HSE06 run on Bi2 Mn1 Te4 (R-3m) finished: V/N = 33.2 Å³/atom; vs measured: volume = 31.69 Å³/atom (diffraction)
B3LYP run on B1 MnO finished: length of lattice vector a = 4.467 Å; vs measured: a = 4.442 Å (diffraction)